SnHfS4 (P-3m1) by HSE06 => calculated band gap E_g 1.73 eV
Cu2NiWO6 (R3) by PBEsol => calculated band gap E_g 0.00 eV
MoSeTe (P6_3mc), under biaxial strain of +1.6% in the (0001) plane by PBEsol0 => calculated band gap E_g 1.61 eV
rock-salt NaBr (Fm-3m) by GW (G0W0 from PBE) => calculated band gap E_g 6.43 eV; vs expt.: optical gap = 6.7 eV (lowest absorption peak)
Cd2MgO3 (P-3m1), under biaxial strain of +1% in the (0001) plane by HSE06@PBE => calculated band gap E_g 1.80 eV
MoMgO4 (I4_1/amd), at the lattice parameters of MgCrO4 by PBEsol => calculated band gap E_g 3.55 eV; vs expt.: unstrained MoMgO4 (C2/m): band gap = 4.97 eV (single crystal, optical absorption edge)
GeSnO4 (P-4m2), at the lattice parameters of HfSnO4 by PBE+SOC (remark: doubtful: the gap is so narrow that the bands may be crossed or inverted) => calculated band gap E_g 0.07 eV
half-Heusler LuNiSb (F-43m), +3.6% biaxial strain in the (111) plane by PBE0 => calculated band gap E_g 0.75 eV